Calculated properties

Ni2La3B2N3 (space group I4/mmm) / DFT (r2SCAN) / atomic volume 14.0 Å^3/atom [lab value: volume 14.38 Å³/atom (diffraction)]
scandium tantalate (space group Cmc21) / DFT (PBE) (remark: doubtful) / electron effective mass m* 2.16 m_0
Sn2HfRuO6 (space group P4/mmm), on the lattice of Sn2HfZrO6 / DFT (PBEsol) / magnetic moment per atom 0.15 μB/atom
NbTiZr2C2Si2 (space group Pmm2), +1.6% (010) biaxial strain, out-of-plane dimension fixed / MS2 / electronic DOS in a window of about ±0.2 eV centered on the Fermi energy 0.517 states/eV per atom
Na3BN2 (space group P21/c), -0.8% biaxial strain in the (100) plane / DFT (PBEsol) / electron effective mass m* 0.45 m_0
zinc-blende InP (space group F-43m), -1.5% uniaxial strain along [110] / r²SCAN+D3(BJ) / atomic volume 25.2 Å^3/atom [lab value: unstrained InP (F-43m): volume 25.41 Å³/atom (diffraction)]
CrMoSe6 (space group Pm) / r²SCAN+rVV10 (remark: doubtful) / electronic DOS in a window of about ±0.2 eV centered on the Fermi energy 0.242 states/eV per atom
AlGa3Sb3As (space group R3m) / DFT (PBE) / atomic volume 28.8 Å^3/atom
Ti3ZrSi2Ge2 (space group Pmm2), pressurized to 4 GPa / DFT (PBE) / electronic DOS in a window of about ±0.2 eV centered on the Fermi energy 0.514 states/eV per atom
ordered Si0.5Ge0.5O2 (space group P21) / DFT (PBE) (remark: doubtful) / reciprocal of the direction-averaged inverse hole effective mass 3.436 m_0
Hf3GeO8 (space group P-43m) / HSE06@PBE / calculated band gap E_g 6.22 eV
tetragonal rutile tin dioxide, +1.5% (001) biaxial strain, out-of-plane dimension fixed / PET-MAD-S 1.6 (machine-learned potential) / total energy per atom referenced to zero strain 6.728 meV/atom / average of the two in-plane principal stresses (tension taken as positive) 5.697 GPa
NaAgClBr (space group R3m) / DFT (PBE) / unit-cell parameter a 4.143 Å / lattice parameter c 19.69 Å / crystal density 4.191 g cm⁻³ / average nearest-neighbour interatomic distance 2.849 Å / minimum distance from Br to its nearest neighbors 2.869 Å / first-shell Br bond distance (max.) 3.028 Å
anatase HfO2 (space group I41/amd) / vdW-DF / calculated band gap E_g 4.34 eV [lab value: HfO2 (phase not stated): band gap 5.68 eV]
Hf2ZrSe3Te3 (space group Cm) / PBE+D3(BJ) / minimum distance from Hf to its nearest neighbors 2.653 Å / first-shell Hf bond distance (max.) 2.886 Å
Pb2GaNbO6 (space group P4/mmm), +0.5% biaxial strain in the (100) plane / revPBE / calculated band gap E_g 1.27 eV